First-principles data

BePdS2 (P42/mmc) by HSE06 hybrid DFT -> computed least direct gap 2.25 eV, density 4.52 g/cm³, energy above competing phases 10 meV/atom
PdGeSe (P213) by HSE06 hybrid DFT -> computed least direct gap 0.65 eV
Na2PtS2 (Immm) by HSE06 hybrid DFT -> computed least direct gap 2.66 eV
ScC2O3 (C2/m) by HSE06 hybrid DFT -> computed least direct gap 3.61 eV
NaSnP (P63mc) by rev-vdW-DF2 -> computed least direct gap 1.04 eV
KLuMgS3 (Cmcm) by HSE06+D3 -> computed least direct gap 3.97 eV, density 3.94 g/cm³, energy above competing phases 124 meV/atom
BaSrCa2Sn2 (P4mm) by HSE06 hybrid DFT -> computed least direct gap 0.85 eV
BiCdO2I (Cmc21) by HSE06 hybrid DFT -> computed least direct gap 3.58 eV [expt.: BiCdO2I (alloy, I4/mmm): band gap 2.52 eV (nanostructure, optical absorption edge)]
BaLaCuS3 (Cmcm) by HSE06 hybrid DFT -> computed least direct gap 2.49 eV
K2Na2BeP2 (R-3m) by HSE06 hybrid DFT -> computed least direct gap 2.06 eV
AuScO2 (R-3m) by HSE06 hybrid DFT -> computed least direct gap 2.95 eV, computed band gap with spin-orbit coupling 2.69 eV, density 8.23 g/cm³, energy above competing phases 18 meV/atom
Mg2RuH6 (Fm-3m) by HSE06 hybrid DFT -> computed least direct gap 4.54 eV